formula	symmetry	case	functional	remark	result	expt.
magnesium indium aluminum oxide (Mg2InAl3O8)	C2/m	Co_Al center (4-fold site), on 1 of 6 sublattice sites	PBEsol+SOC	-	net μ_spin per cell 3.998 Bohr magnetons; highest spin moment of any atom 2.844 Bohr magnetons; largest absolute orbital contribution to an atom's magnetic moment 0.101 Bohr magnetons	-
TaNb2Si2	P4/mbm	-	DFT-r2SCAN	-	enthalpy of formation -0.69 eV atom⁻¹	-
Cd3ZnS2Te2	P3m1	-	DFT-PBEsol	without LO-TO splitting	highest optical phonon frequency at Γ 303 cm-1	-
zirconium titanium copper silicide (ZrTiCu2Si4)	P4mm	Cu_Zr× center, 32-atom supercell	HSE12s	-	DOS near EF (about ±0.4 eV) 0.285 states/eV per atom	-
Mo6PtNi	P4/mmm	-	SG4	-	DOS near EF (about ±0.4 eV) 0.899 states/eV per atom	-
Y4SnC2Bi	P-6m2	(11-20) facet, 7.2 Å thick film	r2SCAN+D3(BJ)-ATM	doubtful: it includes the strain energy of another functional's geometry	surface energy per unit area 1.21 J m-2	-
intermetallic Pd12CuSn3	P4/mmm	V_Pd× center (site 3 of 5), 32-atom supercell, elemental reference states	r2SCAN+SOC	doubtful: it includes the strain energy of another functional's geometry	formation enthalpy 1.01 eV	-
Ga3P2As	Cc	(010) facet, 11.7 Å thick film	MACE-MPA-0 (machine-learned potential)	-	surface energy per unit area 0.66 J m-2	-
Au2Ag7Ga2	C2/m	(110) surface, 4.6 Å film	DFT-PBEsol	-	DOS near EF (about ±0.2 eV) 0.351 states/eV per atom	-
intermetallic SrNiAl2	R3m	(11-20) facet, 4.2 Å thick film	DFT-HSE06	doubtful: it includes the strain energy of another functional's geometry	surface energy per unit area 1.04 J m-2	-
SrV3O8	C2/m	-	DFT-PBEsol	-	DOS near EF (about ±0.4 eV) 0.312 states/eV per atom; electron spin polarization in an energy window around EF 80.61 %; highest spin moment of any atom 0.699 Bohr magnetons	-
ordered Mg1.5Zn0.5In	P4/mmm	V_In× center, 24-atom supercell, elemental reference states	PET-OMAD-S (machine-learned potential)	-	formation enthalpy 0.84 eV	-
orthorhombic MgSiN2	Pna21	Cd_Mg center, on 1 of 8 sublattice sites	mTASK	-	calculated largest spacing between adjacent energy levels near the Fermi level 5.159 eV; calculated HOMO-LUMO gap 5.159 eV	undoped MgSiN2 (wurtzite-type superstructure, orthorhombic, Pna21): band gap = 5.6 eV (powder, X-ray absorption and emission spectroscopy)
Cd5Zn5S8Se2	Cm	neutral Se vacancy (site 1 of 2), 40-atom cell, from the pure elements	DFT-PBEsol	-	formation enthalpy 2.67 eV	-
TiNbO4	Pmma	-	DFT-r2SCAN	-	DOS near EF (about ±0.4 eV) 0.329 states/eV per atom; electron spin polarization in an energy window around EF 73.34 %; highest spin moment of any atom 0.324 Bohr magnetons	-
lead telluride (PbTe3)	P4/nmm	(100) facet, 6.7 Å thick film	DFT-HSE06	-	calculated band gap Eg 0.00 eV	-